CuIn2SnO6 (P-6m2) (-0.5% biaxial strain in the (0001) plane) was studied in CHGNet 0.3.0 (machine-learned potential), where its volume equals 13.0 Å³ per atom. Within PET-MAD-S 1.6 (machine-learned potential), Cu2InAlO4 (C2/m) (-0.8% uniaxial strain along [010]) is found to have a volume of 11.7 Å³ per atom. Measurements on unstrained CrVO4 (Cmcm) find an ordered moment of 2.1 μB (for Cr, 4.2 K). Within PBEsol, orthorhombic CrVO4 (Cmcm) (+0.8% biaxial strain in the (010) plane) (remark: not the ground state) is found to have a hole effective mass m_h* harmonically averaged over directions of 1.751 m_0, a highest spin magnetic moment among all atomic sites of 2.676 μ_B, a strain energy of 0.841 meV per atom and a mean in-plane stress σ_∥ (positive = tensile) of 1.709 GPa. Al2NiRu (P4/mmm, No. 123) (-1.5% uniaxial strain along [100]) was studied in WC, where its volume equals 12.6 Å³ per atom. ordered In0.5Ga0.5Se0.5Te0.5 (R3m, No. 160) was studied in LDA, where its single-crystal elastic constant C44 equals 8.38 GPa. Cu2EuGeSe4 (P3_121, No. 152) was studied in PBE+U, where its net magnetization equals 0.88 Bohr magnetons per atom. Within WC, tellurium (C2/m, No. 12) (at 2 GPa) is found to have an electronic density of states near the Fermi level (within about 0.4 eV) of 0.540 states/eV per atom. macedonite (lead titanate) was studied in GW (G0W0@PBE), where its calculated minimum direct band gap equals 4.135 eV. In experiments on GaP (P63mc), the band gap is 2.19 eV (nanostructure, film, 10 K, photoluminescence excitation). Within GW (G0W0@PBE), wurtzite gallium phosphide is found to have a calculated bandgap energy of 2.12 eV. Within MACE-MPA-0 (machine-learned potential), ordered Cd0.4Zn0.6Se0.6Te0.4 (R3m, No. 160) is found to have an E_form of -0.57 eV atom⁻¹. K2CdZnBi2 (P-6m2) was studied in r2SCAN, where its E_form equals -0.37 eV atom⁻¹. α-beryllium chloride was studied in PET-OMAD-S+D3(BJ) (machine-learned potential), where its lowest optical phonon frequency at Γ (imaginary shown as negative) equals 72.32 1/cm. Within vdW-DF-cx, CuO4Sn3 (P4mm, No. 99) is found to have an electronic density of states near the Fermi level (within about 0.2 eV) of 0.221 states/eV per atom. Within PBE, WCrO6 (P4/mmm) is found to have a single-crystal elastic constant C33 of 515.6 GPa, a single-crystal elastic constant C44 of 67.46 GPa and a highest spin magnetic moment among all atomic sites of 0.123 μ_B. gold(I) iodide (P4_2/ncm, No. 138) was studied in GW (G0W0@PBE), where its calculated bandgap energy equals 2.09 eV. Within PBEsol, B2NP (P-3m1, No. 164) (remark: doubtful: it includes the strain energy of another functional's geometry) is found to have an E_form of -0.37 eV atom⁻¹.